r2SCAN meta-GGA gives BiYb2 (space group P63/mmc, no. 194) a cell volume per atom of 29.6 Å3/atom.
r2SCAN+rVV10 gives SrSbTe2 (space group P4/mmm, no. 123) a cell volume per atom of 34.1 Å3/atom.
r2SCAN meta-GGA predicts that Rh2TiMg (space group Fm-3m, no. 225) has a cell volume per atom of 14.5 Å3/atom.
r2SCAN+rVV10 gives NaTaKr2Cl6 (space group Fm-3m) a cell volume per atom of 28.1 Å3/atom.
r2SCAN+rVV10 predicts that ScKCl3 (space group P63/mmc, no. 194) has a cell volume per atom of 25.5 Å3/atom.
r2SCAN meta-GGA gives GaInBi2O6 (space group R3, no. 146) a cell volume per atom of 13.3 Å3/atom.
HSE06 hybrid DFT predicts that Ta9O25P (space group I-4, no. 82) has a cell volume per atom of 13.3 Å3/atom.
r2SCAN+rVV10 predicts that PdBaGe (space group P213, no. 198) has a cell volume per atom of 25.9 Å3/atom.
HSE06 hybrid DFT gives scheelite-type lutetium arsenate a cell volume per atom of 11.3 Å3/atom. In the lab, LuAsO4 (I41/amd) shows a volume of 12.53 Å³/atom (diffraction).
r2SCAN+rVV10 gives Sr4Se3S (space group R-3m, no. 166) a cell volume per atom of 29.6 Å3/atom.
DFT (PBEsol) predicts that Be3Co2Sc (space group P6/mmm, no. 191) has a cell volume per atom of 10.8 Å3/atom.
r2SCAN meta-GGA predicts that MgCu (space group Pm-3m) (no spin) has a cell volume per atom of 15.2 Å3/atom.
r2SCAN meta-GGA predicts that Li2CaHfO4 (space group I-4m2) has a cell volume per atom of 11.7 Å3/atom.
r2SCAN+rVV10 predicts that AlYSi (space group Cmcm, no. 63) has a cell volume per atom of 19.5 Å3/atom. Experiment gives AlYSi (Cmcm) a volume of 19.57 Å³/atom (diffraction).
r2SCAN meta-GGA predicts that PtLiO2 (space group C2/m, no. 12) has a cell volume per atom of 10.6 Å3/atom.
rev-vdW-DF2 gives PdSe2Br6 (space group C2/m, no. 12) a cell volume per atom of 32.7 Å3/atom.
r2SCAN+rVV10 gives calcite-type scandium borate a cell volume per atom of 9.9 Å3/atom. As measured, it has a volume of 9.93 Å³/atom (diffraction).
HSE06+D3 predicts that Sn2SrP2 (space group R-3m, no. 166) has a cell volume per atom of 24.5 Å3/atom.
r2SCAN meta-GGA predicts that TaScS4 (space group P2, no. 3) has a cell volume per atom of 22.5 Å3/atom.
r2SCAN meta-GGA predicts that α-strontium pyrovanadate has a cell volume per atom of 14.5 Å3/atom. As measured, Sr2V2O7 (P41) has a volume of 14.50 Å³/atom (diffraction).
r2SCAN+rVV10 gives Lu5Ir3 (space group P63/mcm) a cell volume per atom of 21.2 Å3/atom.
r2SCAN+rVV10 gives Pt2YCaP2 (space group P-6m2, no. 187) a cell volume per atom of 19.3 Å3/atom.
r2SCAN+rVV10 gives KCs2AsF6 (space group Fm-3m, no. 225) a cell volume per atom of 19.2 Å3/atom.
r2SCAN+D4 predicts that metavanadic acid (VO2(OH)) (space group Cc, no. 9) has a cell volume per atom of 9.1 Å3/atom.
r2SCAN meta-GGA gives Nb3Ba4CsO12 (space group R-3m, no. 166) a cell volume per atom of 18.4 Å3/atom.
r2SCAN+rVV10 gives AuTl4Te2I (space group I4/mcm, no. 140) (spin polarization neglected) a cell volume per atom of 32.2 Å3/atom.
r2SCAN+rVV10 predicts that RhAlNa2O4 (space group C2/m, no. 12) has a cell volume per atom of 10.0 Å3/atom.
HSE06+D3 predicts that copper antimony disulfide (CuSbS2) (space group Pnma, no. 62) has a cell volume per atom of 19.7 Å3/atom. Experiment gives CuSbS2 (Pnma) a volume of 20.70 Å³/atom (diffraction).
r2SCAN meta-GGA gives Au5Mg4LiGe5 (space group I-4, no. 82) a cell volume per atom of 19.5 Å3/atom.
r2SCAN meta-GGA predicts that NiTaP (space group Pnma, no. 62) has a cell volume per atom of 12.7 Å3/atom.
r2SCAN+rVV10 gives AuNaTe (space group Pnma, no. 62) a cell volume per atom of 27.4 Å3/atom. When AuNaTe (P63/mmc) is measured, the volume is 25.54 Å³/atom (diffraction).
DFT (PBEsol) gives ZrScN2 (space group P4/mmm, no. 123) a cell volume per atom of 11.4 Å3/atom.